Computed values

When KLaSn₂O₆ in P4/mmm is calculated with PBE, the electron band mass is 0.19 mₑ.
When CaBe₂CS in P3m1 ((0001)-plane biaxial strain: +3.6%) is calculated with PBE (remark: without LO-TO splitting), the ω_max(Γ) is 848 1/cm.
We ran PBEsol on ordered Zr₀.₂₅Ti₀.₇₅Si in Cc and found that its electronic DOS in a window of about ±0.4 eV centered on the Fermi energy is 0.410 states/eV per atom.
We ran GFN1-xTB (tight binding) on GaP (gallium(III) phosphide) (-2% uniaxial strain parallel to [110]) and found that its energy difference ΔE with respect to the unstrained lattice is 2.983 meV per atom and its stress along the uniaxial loading direction (positive for tension) is -2.170 GPa.
When ordered SnS₁.₂₅Se₀.₇₅ in R3m ((0001) plane strained biaxially by +1.6%, remaining dimensions unchanged) is calculated with MACE-MPA-0 (machine-learned potential), the energy difference ΔE with respect to the unstrained lattice is 3.421 meV per atom and the mean biaxial stress (tension positive) is 1.335 GPa.
When zinc-blende magnesium sulphide is calculated with PBEsol+D3(BJ), the Hill-averaged shear modulus GH is 19.46 GPa, the Hill Young's modulus EH is 52.94 GPa, the C11 is 78.11 GPa, the C12 is 55.75 GPa and the C44 is 28.20 GPa.
We ran LDA on rutile titania ((001) plane strained biaxially by +3.6%, remaining dimensions unchanged) and found that its energy difference ΔE with respect to the unstrained lattice is 36.70 meV per atom and its mean biaxial stress (tension positive) is 14.74 GPa.
When stannite Cu₂HgSiTe₄ ((001)-plane biaxial strain: -3.6%) is calculated with r2SCAN, the calculated smallest direct gap is 0.526 eV.
When In₃Bi in Fm3̄m (fixed Li₃Bi cell) is calculated with PBE+D3(BJ) (remark: doubtful), the electronic DOS in a window of about ±0.2 eV centered on the Fermi energy is 0.481 states/eV per atom and the Fermi-surface average of vF is 11.46 10⁵ m/s.
We ran PBEsol on CuIn2 in Amm2 (at 2 GPa) and found that its ΔV/V0 is -3.267 %.
We ran MACE-MPA-0 (machine-learned potential) on CsH₂SbO₄ in P2₁ and found that its formation energy is -1.45 eV atom⁻¹.
Experimentally, SnO2 (P42/mnm) has a formation enthalpy of -577.6 kJ/mol (tetragonal, 298.15 K). We ran PBE on rutile stannic oxide in P4₂/mnm (remark: doubtful: it includes the strain energy of another functional's geometry) and found that its formation energy is -1.64 eV atom⁻¹.
When Ni (α) is measured, the density is 8.9 g/cm³ (293 K). When Ni (nickel) in Fd3̄m is calculated with PBE, the mass density is 8.490 g/cm^3, the mean nearest-neighbor separation is 2.433 Å, the a-axis length is 6.507 Å and the mean first-shell distance ⟨R⟩ for the Ni site is 2.545 Å.
When B₄SbP₃ in P4̄3m is calculated with PET-OMAD-S (machine-learned potential), the atomic volume is 12.9 A^3/atom.
When Cr2O3 (corundum, R-3c) is measured, the smallest direct gap is 3.2 eV (film, 300 K, UV-Vis-IR absorption). When Cr₂O₃ (chromium(III) oxide) in R3̄c ((0001) plane strained biaxially by +1%, remaining dimensions unchanged) is calculated with LAK, the calculated smallest direct gap is 2.858 eV.
When InBSb₂ in R3m is calculated with PET-OMAD-S (machine-learned potential), the C44 is 25.32 GPa, the νH is 0.322, the Vickers hardness HV from an empirical formula is 3.412 GPa, the speed of sound (longitudinal, polycrystalline) is 3.756 km s⁻¹, the transverse sound velocity vt of the polycrystalline aggregate is 1.925 km s⁻¹ and the Debye temperature from elastic constants is 219.2 K.
We ran r²SCAN+rVV10 on SnZnO₂ in P4mm (at 6 GPa) and found that its calculated smallest direct gap is 1.791 eV.
When HfSi₃O₈ in Fmm2 is calculated with PBEsol, the calculated smallest direct gap is 4.956 eV.
When Sc₅InN₆ in Cmmm ((100)-plane biaxial strain: +2%) is calculated with PBE, the atomic volume is 12.1 A^3/atom.
When Ga₂AlPAs₂ in P3m1 is calculated with r2SCAN, the atomic volume is 22.1 A^3/atom.
We ran PBEsol on ordered LiTa₀.₅Nb₀.₅O₃ in R3̄ ((0001)-plane biaxial strain: -2%) and found that its perpendicular strain ε⊥ along the (0001) normal is 1.482 %.
We ran r2SCAN on Sr2RhO4 in I4/mmm and found that its electronic DOS in a window of about ±0.2 eV centered on the Fermi energy is 0.301 states/eV per atom, its spin polarization P close to the Fermi level is -85.76 % and its maximum spin magnetic moment on a single atom is 0.574 μ_B.
When TiPt4Te6Se4 in P3m1 (+2.4% biaxial strain in the (0001) plane, other dimensions held) is calculated with LDA (remark: doubtful), the electronic DOS in a window of about ±0.4 eV centered on the Fermi energy is 0.406 states/eV per atom.
We ran PBEsol on RuNiSi₄ in R3̄m and found that its a-axis length is 3.862 Å, its unit-cell parameter c is 19.38 Å, its mass density is 5.416 g/cm^3, its mean nearest-neighbor separation is 2.352 Å, its smallest first-neighbour distance of silicon is 2.325 Å and its first-shell Si bond distance (max.) is 2.871 Å.
When BaPd2As2 in P4/mmm is calculated with PW91, the atomic volume is 22.6 A^3/atom.
When V₂H (divanadium hydride) in C222 is calculated with r2SCAN, the a-axis length is 3.075 Å, the lattice constant b is 4.353 Å, the unit-cell parameter c is 4.357 Å, the mass density is 5.860 g/cm^3 and the mean nearest-neighbor separation is 1.777 Å.
We ran PBE+D3(BJ) on SnSeTe in P3m1 (at 2 GPa) and found that its a-axis length is 4.080 Å, its unit-cell parameter c is 5.460 Å, its mass density is 6.863 g/cm^3, its mean nearest-neighbor separation is 2.872 Å and its average nearest-neighbor distance at the 6-coordinate Sn site is 2.892 Å.
We ran LDA on ZrV₃N₄ in Pm3̄m (fixed Hf₃ZrN₄ cell) and found that its electronic DOS in a window of about ±0.2 eV centered on the Fermi energy is 1.060 states/eV per atom, its spin polarization P close to the Fermi level is 29.09 % and its maximum spin magnetic moment on a single atom is 0.573 μ_B.
When NbW in I41/amd is calculated with LDA (remark: doubtful: it includes the strain energy of another functional's geometry), the energy difference ΔE with respect to the Cmmm ordered configuration is 0.104 meV per atom.
We ran PBE on TiFeCoPt in P4mm (+3% uniaxial strain parallel to [110]) and found that its electronic DOS in a window of about ±0.2 eV centered on the Fermi energy is 0.905 states/eV per atom, its Fermi-surface average of vF is 2.156 10⁵ m/s, its spin polarization P close to the Fermi level is -68.54 %, its maximum spin magnetic moment on a single atom is 2.295 μ_B, its energy difference ΔE with respect to the unstrained lattice is 7.507 meV per atom and its stress along the uniaxial loading direction (positive for tension) is 6.187 GPa.
We ran PBE on SmHfSi in I4/mmm (at 3 GPa) and found that its ΔV/V0 is -4.164 %.
We ran WC on HfZrMo4 in F-43m (at 15 GPa) and found that its calculated bandgap energy is 0.00 eV.